{"compound": "β-mercuric sulfide", "observed": "volume = 25.05 Å³/atom (diffraction)", "method": "r2SCAN", "atomic volume [A^3/atom]": 26.2}
{"compound": "InGaAl₂Sb₄", "space_group": "P1", "system": "P1-ordered, unlike-pair fraction 58%", "method": "HSEsol", "remark": "doubtful: it includes the strain energy of another functional's geometry", "energy relative to the Cm ordering with 46% unlike pairs [meV/atom]": -0.483}
{"compound": "Pb₂SbBr", "space_group": "P3m1", "system": "+1.5% (0001) biaxial strain, out-of-plane dimension fixed", "method": "PBE0@PBE", "computed Eg [eV]": 1.19}
{"compound": "Al₈P₃As₅", "space_group": "Pm", "system": "uniaxial strain ∥ [001]: -2.4%", "method": "PBEsol", "lattice parameter along the a axis [angstrom]": 6.903, "length of lattice vector b [angstrom]": 3.974, "length of lattice vector c [angstrom]": 12.82, "ρ_calc [g/cc]": 3.272, "avg. NN distance rNN [angstrom]": 2.391, "minimum first-shell coordination distance d_min of Al [angstrom]": 2.344}
{"compound": "MgTiO₃ (magnesium metatitanate)", "space_group": "Pm3̄m", "observed": "MgTiO3 (R-3): bulk modulus = 161 GPa (single crystal, high-pressure single-crystal X-ray diffraction)", "method": "MACE-MPA-0+D3(BJ) (machine-learned potential)", "bulk modulus B [GPa]": 174}
{"compound": "L10 NiFe", "space_group": "P4/mmm", "system": "+3% biaxial strain in the (110) plane", "observed": "unstrained Fe0.5Ni0.5 (alloy, Fm-3m): saturation moment per atom = 1.56 μB (single crystal, 300 K, disordered, volume magnetization)", "method": "PBE", "total magnetic moment per atom [μB/atom]": 1.58}
{"compound": "ScInO3", "space_group": "R-3", "method": "PBEsol", "remark": "without LO-TO splitting", "top zone-centre optical mode [cm-1]": 604}
{"compound": "Ga₂SbP₂As", "space_group": "Imm2", "method": "PBEsol", "atomic volume [A^3/atom]": 22.3}